formula & space group & system & functional & remark & average volume per atom [A^3/atom] & expt. \\
\hline
Cs2BiSbS4 & R3m, No. 160 & 2 + 2 superlattice & r2SCAN & - & 30.1 & - \\
hexagonal close-packed aluminium & - & - & EAM (force field) & - & 17.0 & Al (Fm-3m): volume 16.41 Å³/atom (diffraction) \\
IrRh2Ga3 & P4/mmm, No. 123 & - & HSE12s & - & 13.5 & - \\
Ir2Co2SiGe & P4mm, No. 99 & 1 + 1 superlattice & r2SCAN & - & 12.9 & - \\
MoWBC2 & Imm2, No. 44 & 1 + 1 superlattice & r2SCAN & - & 9.3 & - \\
PbSnTeSe & Pc & 2 + 2 superlattice & r2SCAN & - & 32.6 & - \\
Mo4Rh2CoNi & Pmm2 & 1 + 1 superlattice & PBEsol & - & 13.5 & - \\
wurtzite gallium(III) arsenide & - & - & PBEsol & - & 22.7 & GaAs (F-43m): volume 22.59 Å³/atom (diffraction) \\
Rh4Co2Al3Pt3 & Cmmm, No. 65 & 2 + 2 superlattice & SevenNet-l3i5 (machine-learned potential) & - & 13.9 & - \\
FrKAg2Te2 & P-3m1, No. 164 & - & PBEsol & - & 33.9 & - \\
D023 ZrAl3 & I4/mmm & - & EAM (force field) & - & 18.5 & volume 17.34 Å³/atom (diffraction) \\
CdAt2 & I-42d, No. 122 & - & PBEsol & - & 42.9 & - \\
Sr2MgH6 & P-3m1 & - & HSE06 & - & 12.0 & - \\
SiGeS4 & I-4, No. 82 & 1 + 1 superlattice & optB88-vdW & doubtful: it relaxed to a cell whose proportions differ from the given one's by over 8% & 22.9 & - \\
RbGaS2 & Ama2, No. 40 & - & r2SCAN & - & 32.0 & RbGaS2 (C2/c): volume 26.01 Å³/atom (293 K, diffraction) \\
Co2SiGe & Pm & 4 + 4 superlattice & HSE06 & - & 12.1 & - \\